Calculated properties

crystal, space group, case, measured, method, remark, result
InAl3N4, P3m1, "neutral Al vacancy (site 1 of 3), 32-atom cell, from the pure elements", -, revPBE+D3(BJ), doubtful: it includes the strain energy of another functional's geometry, defect formation energy 8.62 eV
TaNb2Ge6, "C222, no. 21", -, -, PBEsol, -, density 9.347 g/cm³; mean distance to the nearest neighbour 2.656 Å; lattice constant a 4.939 Å; lattice constant b 8.555 Å; lattice constant c 6.748 Å; mean distance from Ta to its 10 nearest neighbours 2.781 Å
Sn2SeTe, "P21/m, no. 11", "freestanding sheet, 2-layer slab", -, r²SCAN+rVV10, -, mean distance to the nearest neighbour 2.803 Å; height between the outermost atoms 9.160 Å; mean spacing of the layers 5.988 Å
NiS, Fm-3m, "(110) surface, 13.2 Å film", -, PBEsol, -, mean distance to the nearest neighbour 2.263 Å; distance between the film's outermost nuclei 11.48 Å; shortest distance between two atoms 2.194 Å
SrInAl2Sb, "P3m1, no. 156", -, -, PBEsol, -, density of states within about 0.4 eV of the Fermi level 0.308 states/eV per atom
Ag3Sb(100), "Pmmn, no. 59", 4.8 Å thin film, -, PBEsol, -, work function 4.37 eV
wurtzite SiGe, P63mc, -, "Si0.5Ge0.5 (alloy, amorphous): optical gap = 1.43 eV (film, hydrogenated a-Si,Ge:H, about 50 at.% Ge, magnetron sputtered, Tauc plot)", GFN1-xTB (tight binding), -, calculated band gap 0.46 eV
RuCoNi, P3m1, "(11-20) surface, 6.4 Å film", -, r2SCAN, doubtful: it includes the strain energy of another functional's geometry, surface energy 2.43 J/m2
Pb5Ge3Se8, -, sheet, -, r2SCAN, doubtful, ionization energy 4.32 eV
Li2HOI(001), "Pnma, no. 62", 9.9 Å thin film, -, HSE06, -, electron affinity 1.76 eV
AlSb, -, "slab model of the (11-20) surface, about 11 Å thick, with phosphorus in place of the outermost antimony", -, PBEsol, -, mean distance to the nearest neighbour 2.476 Å; height between the outermost atoms 8.216 Å; distance from a replaced site to the nearest atom of the rest of the film 2.332 Å
Bi4SSe5, -, sheet, -, PBE+D3, doubtful, ionization energy 5.88 eV
Ta2O5(010), "Cmmm, no. 65", 6.5 Å thin film, Ta2O5 (phase not stated): electron affinity = 3.3 eV, PBEsol, -, electron affinity 3.79 eV
InGa4Al2Sb7, "P1, no. 1", -, -, PBE, -, calculated gap between filled and empty levels 0.030 eV
beta-SiC, -, "neutral Si-site vacancy, 54-atom host supercell", "undoped SiC (cubic 3C zincblende, F-43m): band gap = 2.4 eV", GFN1-xTB (tight binding), -, calculated widest gap near the Fermi level 1.602 eV; calculated gap between filled and empty levels 0.000 eV
Si2CGe, P3m1, "neutral Ge vacancy, under +2% of biaxial strain in the (0001) plane (on the ordered crystal's own axes), 36-atom cell", -, PBEsol, -, density of states within about 0.4 eV of the Fermi level 0.211 states/eV per atom
Pb5SnS4Se2, "P1, no. 1", "neutral Pb-site vacancy (site 2 of 5), pure-element reservoirs, 36-atom supercell", -, r²SCAN+SOC, doubtful: it includes the strain energy of another functional's geometry, defect formation energy 1.33 eV
InN, "F-43m, no. 216", -, -, vdW-DF-C09, doubtful, shear modulus (Hill average) 46.21 GPa; Young's modulus (Hill average) 123.2 GPa; elastic constant C11 154.0 GPa; elastic constant C12 108.2 GPa; elastic constant C44 73.73 GPa; Poisson's ratio (Hill average) 0.334
rock-salt AgBr, "Fm-3m, no. 225", "neutral Br-site vacancy, supercell of 32 atoms, under silver-rich conditions", -, PET-MAD-S 1.6 (machine-learned potential), -, defect formation energy 0.56 eV
InS, "P63/mmc, no. 194", "freestanding sheet, 3-layer slab", "bulk InS (β, orthorhombic): smallest direct gap = 2.58 eV", HSEsol, -, calculated smallest direct gap 1.988 eV
rutile MnF2, P42/mnm, "neutral Li interstitial, 24-atom cell, Mn-rich", -, PBE, -, defect formation energy 0.31 eV
hexagonal NbSi2, -, "substitutional Ta impurity at the Nb site, with 11.1% tantalum", -, r2SCAN, -, density of states within about 0.4 eV of the Fermi level 0.298 states/eV per atom
HfTa2Mo2C5(110), "C2/m, no. 12", 11.9 Å thin film, -, PBE, -, surface energy 2.83 J/m2
W3ZrGeSi4, "Cm, no. 8", -, -, r2SCAN, -, density of states within about 0.4 eV of the Fermi level 0.177 states/eV per atom; energy of mixing from W3Ge2Si4 and W3Zr2Si4 in the C2/m structure 6.978 meV/atom